| compound | symmetry | case | observed | method | remark | result |
|---|---|---|---|---|---|---|
| Sn5SiO12 | Cm | - | - | DFT (r2SCAN) | - | volumetric mass density 4.707 g/cm³; avg. NN distance r_NN 1.861 Å; lattice constant a 13.57 Å; lattice parameter b 10.87 Å; c-axis length 4.065 Å; β (conventional cell) 106.7 degrees |
| ZnTl2Cl2 | I4/mmm | - | - | DFT (PBEsol) | without LO-TO splitting | highest Γ-point phonon frequency 149 cm-1 |
| NaAgGa2S4 | I-4 | - | - | DFT (PBEsol) | - | computed bandgap 1.7 eV |
| W2Ru3Al3 | Amm2 | - | - | DFT (r2SCAN) | - | volumetric mass density 10.87 g/cm³; avg. NN distance r_NN 2.606 Å; lattice constant a 4.489 Å; lattice parameter b 5.650 Å; c-axis length 9.057 Å; average distance from the Al site to its 12 nearest neighbors 2.725 Å |
| Si4C3Ge | Pmm2 | under 3 GPa pressure | - | DFT (r2SCAN) | - | lattice constant a 3.098 Å; lattice parameter b 6.720 Å; c-axis length 4.649 Å; volumetric mass density 3.791 g/cm³; avg. NN distance r_NN 1.948 Å; smallest first-neighbour distance of germanium 2.288 Å |
| In2Al2As3P | R3m | - | - | DFT (r2SCAN) | - | enthalpy of formation -0.5 eV/atom |
| Bi2OS2 | P4/nmm | +4.5% shear strain between [001] and [100] | - | r2SCAN+D3(BJ) | - | strain energy per atom 2.049 meV/atom; stress in shear 0.680 GPa |
| RbLiH2Cl4 | I422 | - | - | HSE06+BSE | - | real part of the complex refractive index at 589 nm with excitonic effects 1.843 |
| NbRh7 | Fm-3m | - | - | GFN1-xTB (tight binding) | without LO-TO splitting | highest Γ-point phonon frequency 222 cm-1 |
| Ta2NbMo3 | R-3m | - | - | DFT (r2SCAN) | - | average volume per atom 17 Å³/atom |
| YPtAl | P-62m | - | - | DFT (PBEsol) | - | average volume per atom 19 Å³/atom |
| A15 niobium-germanium | Pm-3n | ε_[001] = +1.5%, uniaxial | - | OFR2 | - | near-Fermi-level density of states (DOS, window half-width ≈ 0.2 eV) 1.253 states/eV per atom; tension-positive uniaxial stress 1.911 GPa |
| SrAg2Al3 | P6/mmm | - | - | DFT (PBEsol) | - | (ρλ)_ab 15.83 10⁻¹⁶ Ω m²; ρλ figure of merit for c-axis transport 15.98 10⁻¹⁶ Ω m²; VRH Poisson's ratio 0.234; v_L (polycrystal) 5.148 km s⁻¹; transverse acoustic velocity v_T in polycrystalline form 3.032 km s⁻¹; Debye temperature derived from elastic moduli 369.9 K |
| IrRuPt2O8 | Immm | - | - | SevenNet-l3i5 (machine-learned potential) | - | Debye temperature derived from elastic moduli 439.6 K |
| Au2Pt | Immm | keeping the Rh2Pt lattice | - | hybrid DFT (HSE06) | - | computed bandgap 0.0 eV |
| copper metasilicate | Pmma | ε_[010] = -1.5%, uniaxial | - | HSE06+D3(BJ) | not the ground state | lowest zone-centre optic mode frequency (negative when imaginary) 49.84 cm-1 |
| ZrV3CN3 | Amm2 | - | - | PET-OMAD-S (machine-learned potential) | - | enthalpy of formation -1.2 eV/atom |
| Ag5Mg | R32 | - | - | DFT (r2SCAN) | - | near-Fermi-level density of states (DOS, window half-width ≈ 0.2 eV) 0.271 states/eV per atom |
| AgCu3Pt2 | P3m1 | - | - | DFT (PBEsol) | - | (ρλ)_ab 7.316 10⁻¹⁶ Ω m²; ρλ figure of merit for c-axis transport 13.60 10⁻¹⁶ Ω m²; VRH Poisson's ratio 0.338; v_L (polycrystal) 4.562 km s⁻¹; transverse acoustic velocity v_T in polycrystalline form 2.256 km s⁻¹; Debye temperature derived from elastic moduli 315.8 K |
| VMnFeSn | F-43m | - | - | PET-OMat-S (machine-learned potential) | - | B_0 200 GPa |
| NaCl-type strontium oxide | - | biaxially strained by +2.4% in the (110) plane | - | DFT (PBEsol) | - | strain energy per atom 10.87 meV/atom; half-trace of the in-plane stress tensor (compression negative) 4.291 GPa |
| palladium(II) selenide | P42/mmc | under 3 GPa pressure | PdSe (P42/mbc) at ambient pressure: volume = 19.50 Å³/atom (153 K, diffraction) | vdW-DF2 | - | average volume per atom 24 Å³/atom |
| TaHf2W3 | P4/mmm | keeping the TaNb2W3 lattice | - | TPSS | - | near-Fermi-level density of states (DOS, window half-width ≈ 0.2 eV) 1.206 states/eV per atom |
| YInGe2O7 | C2 | - | - | hybrid DFT (HSE06) | - | enthalpy of formation -2.2 eV/atom |